DFT results

hcp Ni (P63/mmc, No. 194), initial structure: hcp | PBEsol | calculated band gap: 0.00 eV [expt.: Ni (phase not stated): band gap 0 eV (a metal, no gap)]
Sn3S4Se2 (P3m1, No. 156) | PBE0@PBE | calculated band gap: 2.19 eV
Ni2Pd2GeSi3 (Pm, No. 6), biaxially strained by -1.2% in the (010) plane | PBE | calculated band gap: 0.00 eV
ordered W0.25Mo0.75 (P2/m, No. 10), uniaxial strain ε = +1.5% along [100] | rVV10 | calculated band gap: 0.00 eV
cubic TiSrO3 (Pm-3m, No. 221), uniaxial strain ε = -2.4% along [111] | revPBE | calculated band gap: 1.86 eV [expt.: unstrained TiSrO3 (Pm-3m): band gap 3.2 eV (powder, photoelectrochemical photocurrent spectrum)]
cubic perovskite CdCsF3 (Pm-3m, No. 221) | HSE06+D3(BJ) | calculated band gap: 5.31 eV
Al8Zr (I4/mmm, No. 139) | PBE | calculated band gap: 0.00 eV
Al3B5N8 (Pmm2, No. 25) | HSE06@PBE | calculated band gap: 4.83 eV